Simulation summary

Ta1 Ti6 Zr2 (P6/mmm) by r2SCAN → net magnetic moment μ 0.0 μB/atom
Mg5 N4 Sr1 (R3m) by r2SCAN → net magnetic moment μ 0.0 μB/atom
Cr1 F6 Fe1 Tl1 (P42/mmc) by r2SCAN+U → heat of formation -2.6 eV per atom
B1 K1 O8 S2 (P1) by HSE06 → computed electronic band gap 7.6 eV
Al1 O6 Sb1 Th1 (P312) by r2SCAN → net magnetic moment μ 0.0 μB/atom
S4 Yb2 Zr1 (Cmmm) by the free ion's multiplets → μ_eff (free f ion, 300 K) 0.00 μ_B
Br1 Cu1 (P63/mmc) by r2SCAN+D4 → average volume per atom 19 Å³/atom; vs lab value: Br1 Cu1 (F-43m): volume 23.03 Å³/atom (diffraction)
Ba2 O9 V5 (P4/mmm), non-spin-polarized by PBE → average volume per atom 11 Å³/atom
Br1 F4 Na1 (I4/mcm) by r2SCAN+rVV10 → net magnetic moment μ 0.0 μB/atom
Na3 Se1 (Pm-3m) by PBE → heat of formation -0.6 eV per atom
Mg1 O6 Pb1 Te2 (P-3m1) by r2SCAN → ρ_calc 5.06 g/cm³, cohesive energy of the solid 3.98 eV per atom
B2 Ti1 W1 (Amm2) by r2SCAN → G-modulus 240 GPa, Young's modulus of elasticity 565 GPa
Cs2 Hg3 Te4 (Ibam) by HSE06 → computed minimum vertical gap between the valence and conduction bands 1.57 eV
LiAgCrO4 (Imma) by r2SCAN → heat of formation -1.6 eV per atom
F2 Mn1 (P42/nmc) by r2SCAN+U → net magnetic moment μ 0.0 μB/atom
LiBaCa3C6N3 (R3m) by r2SCAN → heat of formation -0.6 eV per atom
Au2 In1 Sr1 (Cmcm) by PBE → heat of formation -0.6 eV per atom
fluorite-type AuGa2 by r2SCAN → G-modulus 19 GPa, Young's modulus of elasticity 53 GPa
F6 Li2 Rh1 (P42/mnm) by r2SCAN → ρ_calc 3.99 g/cm³, decomposition energy (negative if stable) -55 meV/atom, cohesive energy of the solid 3.97 eV per atom
Al2 Be1 S4 (P-42m) by r2SCAN → computed electronic band gap 3.2 eV
Mg1 Mn1 Sb2 Sr1 (C2) by a test of r2SCAN's magnetic order (no splitting calculated) → mean altermagnetic spin-splitting energy calculated with the HSE06 hybrid functional 0.000 eV
B1 Co1 Mn1 (P4/mbm) by r2SCAN → heat of formation -0.3 eV per atom
Co1 Li1 Se1 (Pmma) by r2SCAN → average volume per atom 16 Å³/atom
Ba2 N8 Si5 (R3m) by the learned potential PET-MAD, at its own relaxed structure and not DFT's → MLIP-relaxed volume 13.33 Å³/atom, formation energy from a machine learning potential at its own optimized geometries -1.303 eV per atom, ΔE_MLIP vs. competing phases (all phases MLIP-relaxed) 71 meV/atom
Ca1 Ga2 Ge1 Mn1 (P4/nmm) by r2SCAN → maximum magnetic moment on an individual atom 3.80 μ_B, μ0M 0.00 T, magnitude of the spin polarization at the Fermi level 0.0 %, FM stabilisation energy against the most favourable competing order -203 meV per magnetic atom
Cl2 Cr1 I3 K3 (C2/c) by r2SCAN+U+rVV10 → ρ_calc 3.38 g/cm³, decomposition energy (negative if stable) 116 meV/atom
Cl1 La1 Te1 (P4/nmm) by r2SCAN+rVV10 → heat of formation -2.4 eV per atom
B2 La1 Ni2 (I4/mmm), non-spin-polarized by r2SCAN → computed electronic band gap 0.0 eV
Ga3 Sc5 (Cmcm) by r2SCAN → maximum magnetic moment on an individual atom 0.09 μ_B, μ0M 0.02 T, magnitude of the spin polarization at the Fermi level 10 %, FM stabilisation energy against the most favourable competing order 0.0 meV per magnetic atom
Hg1 S3 Te1 (Pnma) by r2SCAN+rVV10 → heat of formation 0.0 eV per atom
Mg2Ga2O5 (C2/m) by r2SCAN → average volume per atom 10 Å³/atom
Ag1 Cs1 F6 Na1 (P4/nmm) by r2SCAN (remark: the magnetic order is undecided) → net magnetic moment μ 0.0 μB/atom